Computed values

SCAN gives NbMoN2 (P-3m1) a cell volume per atom of 10.3 Å^3/atom.
PBE gives BaO6SrTiZr (Pmm2, orthorhombic) (+1.5% [001] uniaxial strain) a cell volume per atom of 14.1 Å^3/atom.
PBE gives Co3Fe4Ni (Im-3m, cubic) a DOS near E_F (about ±0.2 eV) of 1.047 states/eV per atom, a DOS spin polarization near E_F of -70.72 % and a max. atomic spin moment m_s of 2.777 Bohr magnetons.
PBE predicts that NiSn3Tb (Pm-3m, cubic) has an a of 6.973 angstrom.
PBEsol gives CsCl-type AlNi an a of 2.867 angstrom, a theoretical density of 6.037 g/cc and an average nearest-neighbour interatomic distance of 2.483 angstrom. As measured, it has a = 2.887 Å (B2) and a density of 5.86 g/cm³.
PET-OMAD-S (machine-learned potential) gives Rb2WCl6 (Fm-3m) a Voigt–Reuss–Hill shear modulus of 8.53 GPa, an E_VRH of 21.03 GPa, a C11 of 21.09 GPa, a C12 of 9.17 GPa, a C44 of 10.84 GPa and a Poisson's ratio (Hill) of 0.233.
SevenNet-0+D3(BJ) (machine-learned potential) gives O2Ti (P42/nmc, tetragonal) a cell volume per atom of 9.7 Å^3/atom. In experiments on O2Ti (P42/mnm), the volume is 10.38 Å³/atom (diffraction).
vdW-DF-cx gives hexagonal SeZn ((0001) in-plane biaxial strain of +1%) a strain energy per atom of 1.783 meV/atom and a mean biaxial stress (tension positive) of 1.083 GPa.
PBE gives HfO5W (Pm, monoclinic) ((100) in-plane biaxial strain of +1%) a longest center-to-vertex distance in the W coordination polyhedron of 2.091 angstrom and an ε_zz (z normal to the (100) plane) of -0.613 %.
HSE06@PBE gives HfS2Se2Zr (P-3m1, trigonal) (+2% [1-100] uniaxial strain) a computed bandgap energy of 0.99 eV.
MACE-MPA-0 (machine-learned potential) predicts that C3Ta2V (P-3m1, trigonal) (-2.4% [0001] uniaxial strain) has a cell volume per atom of 10.4 Å^3/atom.
MACE-MPA-0 (machine-learned potential) gives O3SnTi (Amm2, orthorhombic) a wavenumber of the lowest-lying optical phonon at the Brillouin zone centre (negative if imaginary) of 24.59 1/cm.